HSE06 hybrid DFT run on ZrTiO4, thin film exposing the (001) face, ~8 Å thick ({001} of the parent tetragonal lattice) finished: calculated minimum vertical band gap = 3.952 eV
GGA-PBE run on monoclinic SiGe [Pm, #6] finished: unit-cell edge length a = 6.858 Å, length of lattice vector b = 3.959 Å, c lattice constant = 6.859 Å, mass per unit volume = 3.810 g/cm^3, mean NN distance = 2.401 Å, angle between the a and c axes of the conventional cell = 109.5 °
GGA-PBEsol run on orthorhombic W2GeSi3 [Cmmm, #65] finished: unit-cell edge length a = 4.574 Å, length of lattice vector b = 7.916 Å, c lattice constant = 9.143 Å, mass per unit volume = 10.52 g/cm^3, mean NN distance = 2.607 Å, separation of the closest pair of atoms = 2.593 Å
PW91 run on monoclinic Hf2Ti2AuZn [Cm, #8] finished: D(E) averaged from about 0.4 eV below to about 0.4 eV above E_F = 0.748 states/eV per atom, mixing energy relative to Hf4AuZn and Ti4AuZn in the C2/m structure = 10.74 meV/atom
DFT-LDA run on Cs2MoTlF6 [Fm-3m] finished: largest atomic spin magnetic moment = 2.463 Bohr magnetons
vdW-DF run on Ta2O5 [Cmmm], (010) surface, 6.5 Å film finished: calculated minimum vertical band gap = 2.981 eV [experiment: bulk Ta2O5 (Amm2): band gap 4.0 eV (powder, diffuse reflectance)]
GGA-PBE run on hexagonal Nb3CN2 [P-6m2, #187], (11-20) slab, slab thickness = 4.5 Å finished: D(E) averaged from about 0.2 eV below to about 0.2 eV above E_F = 0.853 states/eV per atom
GGA-PBE run on rutile-type WO2, (001) slab, slab thickness = 4.1 Å finished: mean NN distance = 1.958 Å, slab thickness between the outermost nuclei = 2.560 Å, separation of the closest pair of atoms = 1.953 Å
GGA-PBEsol run on orthorhombic PdSeS [Pca21, #29] finished: heat of formation = -0.29 eV per atom
GGA-PBEsol run on tetragonal CoPdNi [I4mm, #107], (110) slab, slab thickness = 3.7 Å finished: WF = 4.99 eV
PBE+D3(BJ) run on Ca3BN3 [P4/mmm], C substituting for N (next to 1 B), 1 in 12 (remark: doubtful: it includes the strain energy of another functional's geometry) finished: ΔE_sub = 3.16 eV
WC run on Zr2Hf2CN3 [I4/mmm] finished: calculated E_g = 0.00 eV